GGA-PBEsol gives a sheet of HfZrSe6 (+2% biaxial strain in its plane) (remark: doubtful) an ionization energy of 5.37 eV.
Experiment gives unstrained Na2PtO2 (Immm) a volume of 13.71 Å³/atom (diffraction). GGA-PBE gives Na2PtO2 (Immm) (-1.2% biaxial strain in the (001) plane) a volume of 13.9 Å³/atom.
r²SCAN predicts that ordered SrHf0.5Ti0.5O3 (Pmm2) has a formation enthalpy of -3.52 eV atom⁻¹.
In the lab, OSr (Fm-3m) at ambient pressure shows a melting point of 2660 °C (relative to alumina at 2042 C, solar furnace freezing point). r²SCAN gives B1 OSr (pressurized to 6 GPa) a temperature of fusion (T_fus) of 3459 K.
GGA-PBEsol gives Li2Se2V (P-4m2) (P-4m2 ordered phase, 33% dissimilar pairs) a volume of 19.6 Å³/atom.
PBE0@PBE gives Li6MoO8Si (Pm) ((001) in-plane biaxial strain of +3%, no out-of-plane cell relaxation) a computed smallest direct gap of 5.457 eV.
MACE-MPA-0 (machine-learned potential) gives AgI3Rb2 (P-3m1) an elastic constant C11 of 13.02 GPa, an elastic constant C12 of 21.18 GPa, an elastic constant C13 of 12.58 GPa, an elastic constant C33 of 26.93 GPa and an elastic constant C44 of 7.00 GPa.
r²SCAN predicts that GaIn2P3 (Imm2) (remark: doubtful: it includes the strain energy of another functional's geometry) has a formation enthalpy of -0.40 eV atom⁻¹.
Measurements on unstrained CSi (β (cubic, 3C), F-43m) find a band gap of 2.3 eV. GW (G0W0@PBE) gives 3C-CSi (F-43m) ((001) in-plane biaxial strain of +4.5%, no out-of-plane cell relaxation) a computed VBM–CBM gap of 1.72 eV.
GGA-PBEsol gives MnO4Zn3 (Pm-3m) a volume of 10.0 Å³/atom.
SevenNet-0 (machine-learned potential) gives CdZnTe2 (P-4m2) (-3% biaxial strain in the (001) plane) a strain energy E_s of 6.546 meV per atom and a mean biaxial stress (tension positive) of -1.123 GPa.
GGA-PBEsol predicts that CdO6WZn2 (Imm2) has a formation enthalpy of -1.46 eV atom⁻¹.
GGA-PBEsol gives B2 YRh (Pm-3m) (remark: without LO-TO splitting) a highest Γ-point phonon frequency of 146 cm⁻¹.
rSCAN predicts that ScSe2Te2V (P-6m2) (+2% equibiaxial strain in (0001)) has a total magnetic moment per atom of 0.19 μB/atom.
revPBE gives Nb an electronic DOS in a window of about ±0.2 eV centered on the Fermi energy of 1.567 states/eV per atom and a mean magnitude of the group velocity on the Fermi surface of 5.440 10⁵ m/s.
In experiments on unstrained GaP (cubic, F-43m), the band gap is 2.26 eV (300 K). r2SCAN0 predicts that GaP (P63mc) (lattice parameters set to InP values) has a computed VBM–CBM gap of 1.43 eV.